When NaLi3H4 in Pm-3m is calculated with PET-OMAD-S (machine-learned potential), the elastic Debye temperature is 724.8 K. We ran DFT-LDA on copper disulphide (CuS2) in Pnnm and found that its calculated band gap is 0.00 eV. Experiment gives CuS2 (Pa-3) a band gap of 0 eV (a metal, no gap).